Q: What does r²SCAN give for monoclinic MgIr5Ag2 (space group P2/m, monoclinic)?
A: The calculated band gap is 0.00 eV.

Task: estimate the DD-RSH-CAM with spin-orbit coupling result for Cu2BeSiTe4 (space group I-4).
Answer: calculated band gap 1.26 eV

Task: estimate the DD-r2SCANH result for monoclinic phosphorus heptasulfide (space group P2_1/c, monoclinic).
Answer: calculated band gap 4.00 eV

Task: estimate the r²SCAN result for monoclinic TiTaVCo3Ge2Bi (space group Cm, monoclinic).
Answer: calculated band gap 1.13 eV

Q: What does r²SCAN give for tetragonal W7As2 (space group I4/mmm, tetragonal)?
A: The calculated band gap is 0.00 eV.

Q: What does HSE give for tetragonal KGd3MgHfO8 (space group P-42_1m, tetragonal)?
A: The calculated band gap is 5.06 eV.

Task: estimate the r²SCAN result for tetragonal ordered Hf0.8Zr0.2C (space group I4/m, tetragonal).
Answer: calculated band gap 0.00 eV

Task: estimate the HSE result for rhombohedral BaPbBiSbO6 (space group R3, rhombohedral).
Answer: calculated band gap 3.05 eV

Q: What does r2SCANh give for CuPt-ordered Ga0.5Al0.5As (space group R3m, rhombohedral)?
A: The calculated band gap is 1.86 eV.

In experiments on BaZn2As2 (tetragonal ThCr2Si2-type (beta), I4/mmm), the band gap is 0.23 eV (ceramic, four-probe dc conductivity).
Task: estimate the an optimally tuned hybrid with spin-orbit coupling result for α-BaZn2As2 (space group Pnma, orthorhombic).
Answer: calculated band gap 0.70 eV

Task: estimate the HSE result for cubic ordered GaSb0.125As0.875 (space group F-43m, cubic).
Answer: calculated band gap 0.86 eV

Q: What does HSEsol give for Ag15Cd8ZnGe7BSe32 (space group P1)?
A: The calculated band gap is 0.71 eV.